Calculated properties

Calculations on 2H-ScCuO2 (P63/mmc) (+1.12% shear strain between [0001] and [11-20]) with DFT-HSE06 yield a calculated direct gap E<sub>g</sub>,dir of 3.772 eV. Experiment gives unstrained ScCuO2 (3-layer polytype, R-3m) an optical gap of 3.88 eV (powder, UV-vis absorption spectra).
With OFR2, we obtain for tetragonal LiY<sub>2</sub>AuO<sub>2</sub>Te<sub>2</sub> (P-4m2) (+2.4% uniaxial strain along [100], other dimensions held) a calculated direct gap E<sub>g</sub>,dir of 1.389 eV.
With HISS, we obtain for monoclinic ordered SnS<sub>0.25</sub>Se<sub>0.5</sub>Te<sub>0.25</sub> (C2/m) (on the lattice of Pb4SSe2Te) a calculated direct gap E<sub>g</sub>,dir of 0.278 eV.
With DD-PBE0, we obtain for trigonal ordered Hf<sub>0.5</sub>Ti<sub>0.5</sub>SnC<sub>2</sub> (P3m1) a calculated direct gap E<sub>g</sub>,dir of 1.784 eV.
With DFT-HSE06, we obtain for rhombohedral ordered Mg<sub>0.5</sub>Zn<sub>0.5</sub>O (R3m) (at 5 GPa) a calculated direct gap E<sub>g</sub>,dir of 3.499 eV. Experimentally, Mg0.5Zn0.5O (alloy, P63mc) has a band gap of 4.5 eV (film).
With DFT (LDA), we obtain for orthorhombic MgCd<sub>2</sub>Se<sub>2</sub>Te (Cmc2<sub>1</sub>) a calculated direct gap E<sub>g</sub>,dir of 0.420 eV.
Calculations on orthorhombic S (C222<sub>1</sub>) (+0.75% biaxial strain in the (001) plane) with HSE06+D3 yield a calculated direct gap E<sub>g</sub>,dir of 2.983 eV, an E(ε) − E(0) of 0.015 meV per atom and an avg. in-plane stress (+ = tension) of 0.081 GPa.
Calculations on CsInBr3 (Imm2) (-3% biaxial strain in the (001) plane) with DFT-HSE06 yield a calculated direct gap E<sub>g</sub>,dir of 3.581 eV.
With DFT-r2SCAN, we obtain for rhombohedral Ga<sub>3</sub>Al<sub>4</sub>P<sub>7</sub> (R3m) a calculated direct gap E<sub>g</sub>,dir of 2.367 eV.
Calculations on CaPbWO6 (P312) with r2SCAN+rVV10 yield a calculated direct gap E<sub>g</sub>,dir of 2.172 eV.
With mTASK, we obtain for rhombohedral SrPbSSe (R3m) (on the lattice of BaPbSSe) a calculated direct gap E<sub>g</sub>,dir of 3.231 eV.
Calculations on Ge2BiSbSe5 (Cm) (+1% uniaxial strain along [100], other dimensions held) with DFT-HSE06 yield a calculated direct gap E<sub>g</sub>,dir of 0.600 eV, an E(ε) − E(0) of 0.393 meV per atom and a uniaxial stress σ (positive in tension) of 0.464 GPa.
With DFT-HSE06, we obtain for ZnHfN2 (I-42d) (+0.8% biaxial strain in the (001) plane) a calculated direct gap E<sub>g</sub>,dir of 3.861 eV.
Calculations on Ba2SnO4 (P21/m) (at 4 GPa) with DSH yield a calculated direct gap E<sub>g</sub>,dir of 6.213 eV.
Calculations on TiO2 (Pmn21) (on the lattice of HfO2) with DFT-HSE06 yield a calculated direct gap E<sub>g</sub>,dir of 3.591 eV. Experiment gives unstrained TiO2 (anatase, I41/amd) a smallest direct gap of 3.5 eV.
Calculations on tetragonal GeO<sub>2</sub> (+1.6% uniaxial strain along [001], other dimensions held) with evGW@r2SCAN yield a calculated direct gap E<sub>g</sub>,dir of 4.472 eV. In the lab, unstrained GeO2 (rutile, P42/mnm) shows a band gap of 4.68 eV.
Calculations on rhombohedral GeBi<sub>2</sub>Se<sub>4</sub> (R-3m) (at 0.5 GPa) with RS-DDH yield a calculated direct gap E<sub>g</sub>,dir of 0.589 eV.
With DD-RSH-CAM, we obtain for tetragonal YLuTaAsO<sub>8</sub> (I-4m2) a calculated direct gap E<sub>g</sub>,dir of 7.703 eV.
With DD-r2SCANH, we obtain for K2HfI6 (R-3) a calculated direct gap E<sub>g</sub>,dir of 4.169 eV.
Calculations on antifluorite Ca<sub>2</sub>Ge (-1.5% biaxial strain in the (001) plane) with LC-ωPBE yield a calculated direct gap E<sub>g</sub>,dir of 4.975 eV.
Calculations on tetragonal Nb<sub>2</sub>FePtSn<sub>2</sub> (I-42d) (+3% biaxial strain in the (100) plane) with r2SCANh yield a calculated direct gap E<sub>g</sub>,dir of 1.344 eV, an E(ε) − E(0) of 30.86 meV per atom and an avg. in-plane stress (+ = tension) of 8.522 GPa.
Calculations on monoclinic ordered Cd<sub>0.5</sub>Mg<sub>0.5</sub>Se<sub>0.25</sub>S<sub>0.75</sub> (C2) with HISS yield a calculated direct gap E<sub>g</sub>,dir of 3.510 eV and a direction-averaged hole mass m<sub>h</sub> (harmonic mean) of 0.543 m_e.
With WC, we obtain for 2H delafossite CuAlO<sub>2</sub> (at 4 GPa) a calculated direct gap E<sub>g</sub>,dir of 2.581 eV.
Calculations on rhombohedral Ge<sub>7</sub>STe<sub>6</sub> (R-3m) with r2SCANh yield a calculated direct gap E<sub>g</sub>,dir of 0.413 eV.